Calculated properties

| formula | space group | case | functional | remark | result | experiment |
|---|---|---|---|---|---|---|
| orthorhombic AlScZnO4 | No. 63 | (112) face | r²SCAN | - | surface energy 1.21 J/m² | - |
| Ga2Sb2Te5 | P-3m1 | (0001) surface | rev-vdW-DF2 | - | work function 5.06 eV | - |
| MgSnF6 | R-3 | - | r2SCAN+rVV10 | - | bulk modulus 30 GPa | - |
| tetragonal tungsten silicide | No. 139 | (110) face | the study of a molecule's splitting in DFT (r2SCAN, on a path from the gas that only a learned potential relaxed) | on (110) | barrier to splitting gaseous CO2 in r2SCAN 0.00 eV | - |
| Ta2Ir | P42/mnm | (110) surface | r²SCAN | - | surface energy 3.01 J/m² | - |
| monoclinic Ni2Fe5 | No. 12 | - | r²SCAN | - | largest atomic moment 2.96 μB; magnetisation 2.27 T; size of the spin polarisation at Fermi level 63 %; lead of parallel spins over the best other order 107 meV per magnetic atom | - |
| orthorhombic PbSr2 | No. 62 | - | r²SCAN | - | density 5.41 g/cm³; energy above competing phases -77 meV/atom; cohesive energy 2.85 eV/atom | - |
| monoclinic Y2K2B2TeO10 | No. 14 | Si_B center | the study of a defect in HSE06 (on r2SCAN's structures) | - | defect's acceptor level by HSE06, above the valence-band top 3.61 eV; defect's deepest level by HSE06, from the nearer band edge 1.48 eV; dopant donor level below the conduction-band bottom, by HSE06 1.48 eV | - |
| monoclinic Al5Cu4Ni | No. 12 | (11-1) face, spin polarisation off | r²SCAN | - | work function 4.34 eV | - |
| orthorhombic In2PbS4 | No. 62 | neutral Vac_In center | r²SCAN | - | change of the net moment by a vacancy 0.00 μB | - |
| Mn2FeGaN | C2/m | - | r²SCAN | - | bulk modulus 128 GPa | - |
| tetragonal Ga2Mn2LuC | No. 123 | - | r²SCAN | - | shear modulus 73 GPa; Young's modulus 181 GPa | - |
| V8C6Se | Immm | no spin | r²SCAN | - | formation energy -0.40 eV per atom | - |
| orthorhombic Zn2ZrGe2 | No. 63 | (010) face | r²SCAN | - | surface energy 0.98 J/m² | - |
| Zr6Sb2N | C2/m | - | r²SCAN | - | volume 20.4 Å³ per atom | - |
| delafossite silver indium oxide | - | - | HSE06 | - | calculated least direct gap 2.53 eV | smallest direct gap 3.0 eV (3-layer polytype, powder, diffuse reflectance) |
| YNbN2 | Pnma | elements: metals | r²SCAN | - | energy of the cheapest swap of two unlike atoms 2.63 eV | - |
| orthorhombic trizirconium tetranitride | - | spin polarisation off | r²SCAN | - | formation energy -1.74 eV per atom | - |
| monoclinic In7Au4La3 | No. 12 | (112) face | RPBE | - | adsorption energy of N by RPBE -0.20 eV; adsorption energy of O by RPBE -1.05 eV; adsorption energy of N less that of O by RPBE 0.85 eV | - |
| orthorhombic AgPt4Mg | No. 65 | (131) face | RPBE | - | adsorption energy of C by RPBE 2.24 eV | - |
| hexagonal ZrSc | No. 187 | - | r2SCAN+rVV10 | the magnetic order is undecided | largest atomic moment 0.14 μB; magnetisation 0.07 T; size of the spin polarisation at Fermi level 4 %; lead of parallel spins over the best other order 4 meV per magnetic atom | - |
| magnesium metagermanate ilmenite | - | - | r²SCAN | - | density-of-states mass of the electrons 0.36 mₑ; density-of-states mass of the holes 10.82 mₑ; electrons' least distance to the next band, among the states near their edge 2.84 eV; electron mass in the lightest direction 0.35 mₑ; electron mass in the heaviest direction 0.40 mₑ; distance from the electrons' edge to the other spin's 0.00 eV | - |
| Ca2Mg(PO4)2·2H2O | P-1 | - | r²SCAN | - | formation energy -2.44 eV per atom | - |
| monoclinic ZrNa2SiO5 | No. 14 | - | r²SCAN | - | depth of the self-trapped hole's level 2.36 eV; hole self-trapping energy 0.925 eV | - |